DFT results

At the DFT-PBE level, BaNbO<sub>2</sub>S (P4/mmm, No. 123) (remark: without LO-TO splitting) shows a highest-frequency Γ mode without LO–TO splitting of 397 1/cm.

According to rVV10, SnPtTe<sub>4</sub> (P-3m1, No. 164) (remark: without LO-TO splitting) has a highest-frequency Γ mode without LO–TO splitting of 151 1/cm.

According to GFN1-xTB (tight binding), an ultrathin sheet of NbSe<sub>2</sub> (niobium(IV) selenide) (remark: without LO-TO splitting) has a highest-frequency Γ mode without LO–TO splitting of 265 1/cm.

At the DFT-PBEsol level, rock-salt SrSe (Fm-3m) (+2.4% uniaxial strain along [001]) (remark: without LO-TO splitting) shows a highest-frequency Γ mode without LO–TO splitting of 141 1/cm. As measured, unstrained SrSe (Fm-3m) has a zone-centre TO phonon of 141 cm⁻¹.

At the DFT-r2SCAN level, L10 PdHg (remark: without LO-TO splitting) shows a highest-frequency Γ mode without LO–TO splitting of 154 1/cm.

At the DFT-PBEsol level, Sn3SiC4 (P-43m) (+1.5% biaxial strain in the (001) plane, other dimensions held) (remark: without LO-TO splitting) shows a highest-frequency Γ mode without LO–TO splitting of 662 1/cm.

At the MACE-MPA-0 (machine-learned potential) level, ordered SnS<sub>1.25</sub>Se<sub>0.75</sub> (Cm, No. 8) (remark: without LO-TO splitting) shows a highest-frequency Γ mode without LO–TO splitting of 290 1/cm.

At the DFT-PBEsol level, ordered InP<sub>0.25</sub>As<sub>0.75</sub> (R3m, No. 160) (remark: without LO-TO splitting) shows a highest-frequency Γ mode without LO–TO splitting of 307 1/cm.

According to PBE+D4, CdI2-type magnesium diiodide (P-3m1, No. 164) (remark: without LO-TO splitting) has a highest-frequency Γ mode without LO–TO splitting of 265 1/cm.

According to MEAM (force field), δ-titanium(III) nitride (under +4.5% shear between [001] and [110]) (remark: without LO-TO splitting) has a highest-frequency Γ mode without LO–TO splitting of 547 1/cm.

At the GFN1-xTB (tight binding) level, SnPbSi<sub>14</sub> (P-42m, No. 111) (same cell size and shape as SnGeSi<sub>14</sub>) (remark: without LO-TO splitting) shows a highest-frequency Γ mode without LO–TO splitting of 464 1/cm.

At the PET-OMat-S (machine-learned potential) level, TiAg (P4/nmm) (remark: without LO-TO splitting) shows a highest-frequency Γ mode without LO–TO splitting of 268 1/cm.

At the DFT-PBEsol level, InBN2 (P3m1) (remark: without LO-TO splitting) shows a highest-frequency Γ mode without LO–TO splitting of 1135 1/cm.

At the GFN1-xTB (tight binding) level, Ga<sub>4</sub>PN<sub>3</sub> (P-43m, No. 215) (at 10 GPa) (remark: without LO-TO splitting) shows a highest-frequency Γ mode without LO–TO splitting of 465 1/cm.

At the DFT-PBE level, an ultrathin sheet of NbWS<sub>4</sub> (biaxially strained in plane by +3%) (remark: without LO-TO splitting) shows a highest-frequency Γ mode without LO–TO splitting of 378 1/cm.

According to GFN1-xTB (tight binding), B<sub>3</sub>P<sub>2</sub>N (Cmc2<sub>1</sub>, No. 36) (remark: without LO-TO splitting) has a highest-frequency Γ mode without LO–TO splitting of 906 1/cm.

According to SevenNet-0 (machine-learned potential), rhombohedral potassium metaniobate (at 6 GPa) (remark: without LO-TO splitting) has a highest-frequency Γ mode without LO–TO splitting of 564 1/cm. As measured, KNbO3 (R3m) at ambient pressure has a highest zone-centre phonon of 600 cm⁻¹ (A1(TO) frequency).

According to EAM (force field), CoPtAl (F-43m, No. 216) (remark: without LO-TO splitting) has a highest-frequency Γ mode without LO–TO splitting of 269 1/cm.

At the GFN1-xTB (tight binding) level, SbB<sub>5</sub>N<sub>6</sub> (R32, No. 155) (remark: without LO-TO splitting) shows a highest-frequency Γ mode without LO–TO splitting of 1526 1/cm.

At the DFT-PBEsol level, YHf<sub>2</sub>Zr (Pmm2, No. 25) (remark: without LO-TO splitting) shows a highest-frequency Γ mode without LO–TO splitting of 175 1/cm.

According to DFT-PBE, ordered AlP<sub>0.5</sub>As<sub>0.5</sub> (Pmn2<sub>1</sub>, No. 31) (remark: without LO-TO splitting) has a highest-frequency Γ mode without LO–TO splitting of 420 1/cm.

According to PET-OMat-S (machine-learned potential), alpha-quartz germanium(IV) oxide (P3<sub>2</sub>21, No. 154) (at 3 GPa) (remark: without LO-TO splitting) has a highest-frequency Γ mode without LO–TO splitting of 881 1/cm. In the lab, GeO2 (P3121) at ambient pressure shows a highest zone-centre phonon of 960 cm⁻¹ (Raman).

At the MACE-MPA-0 (machine-learned potential) level, Mg<sub>4</sub>TiSnO<sub>8</sub> (F-43m, No. 216) (remark: without LO-TO splitting) shows a highest-frequency Γ mode without LO–TO splitting of 708 1/cm.

According to DFT-PBEsol, a sheet of C (-2% uniaxial strain in its plane, at right angles to a shortest lattice vector) (remark: doubtful: the k-mesh, or the interpolation on it, may be too coarse; without LO-TO splitting) has a highest-frequency Γ mode without LO–TO splitting of 1640 1/cm.